Simulation summary

compound; method; calculated minimum direct band gap [eV]; observed
cubic perovskite HfPbO₃; mBJ; 3.570; HfPbO3 (perovskite, Pbam): band gap = 3.4 eV (optical measurement)